Ir$_4$NbSn$_7$ (space group #38), middle pair / revTPSS / density of states within about 0.4 eV of the Fermi level 0.388 states/eV per atom
(100) Ta$_4$AlSi surface (space group #97), 6.2 Å film / HSE12s (remark: doubtful: it includes the strain energy of another functional's geometry) / surface energy 3.40 J/m²
(100) InAl$_2$P$_2$Sb surface (space group #44), 12.3 Å film / PET-OMat-S (machine-learned potential) / surface energy 0.52 J/m²
Ag2ZnGeS4 (space group Pmn21), (010) face, slab thickness = 13.9 Å / r2SCAN+SOC (remark: doubtful: it includes the strain energy of another functional's geometry) / surface energy 0.24 J/m²
GeSb$_4$S$_7$ (space group #11), $\mathrm{Ag_{Ge}}$ defect, 1 in 4 / r2SCAN+rVV10 / lattice constant a 11.32 Å / lattice constant b 3.798 Å / lattice constant c 13.95 Å / mean distance from the doped site to its 3 nearest neighbours 2.657 Å / change in volume per atom -0.733 %
LiCaGaF$_6$ (space group #149) / optB88-vdW / electron effective mass 0.65 electron masses
(110) RuCoGaGe surface (space group #216), 4.2 Å film / PBEsol (remark: doubtful) / magnetic moment 0.26 μB per atom
WMoS2Se2 (space group P-6m2), Cr substituting for W (next to 6 S), 1 in 6 / PBE0 (remark: doubtful) / calculated widest gap near the Fermi level 0.630 eV; vs experiment: WMoS2Se2 (alloy, P63/mmc): optical gap = 1.74 eV (nanostructure, UV-Vis absorbance)
CuSnSb$_2$ (space group #122) / LDA / density of states within about 0.4 eV of the Fermi level 0.456 states/eV per atom
Ru$_2$Rh$_2$NiAl$_5$, (110) film, about 8 Å thick, with Ir for the outermost Ru / LDA / work function 4.95 eV
(001) silver ferrite surface (space group #15), 9.9 Å film / HSE06 (remark: doubtful: the run may have ended in a false, metastable or unconverged electronic or spin state) / magnetic moment 0.50 μB per atom
Sn4Bi2P (space group R-3m) / PBEsol / lowest optical phonon at the zone centre (negative if imaginary) 44.91 cm⁻¹
Hf2Ti3CN4 (space group I4mm), O substituting for N (site 2 of 4), 1 in 20 / OFR2 / density of states within about 0.4 eV of the Fermi level 0.375 states/eV per atom
Ta$_5$Pd (space group #65) / EAM (force field) (remark: without LO-TO splitting) / highest zone-center phonon 174 cm⁻¹
Nb13W3 (space group Amm2), neutral Nb vacancy (site 3 of 7), 32-atom cell / PBEsol / density of states within about 0.4 eV of the Fermi level 1.109 states/eV per atom
PbCdSnTe$_3$ (space group #44) / PET-OMAD-S (machine-learned potential) / formation energy -0.31 eV per atom